Calculated properties

tetragonal Sn3ZnO4 [I4mm] was studied in PBE+D3(BJ), where its volume per atom equals 17.1 Å³ per atom. Within PBE+D3, rhombohedral Sb2Se2Te [R-3m] is found to have a volume per atom of 28.7 Å³ per atom. In experiments on Sb2Se2Te (R3m), the volume is 28.79 Å³/atom (diffraction).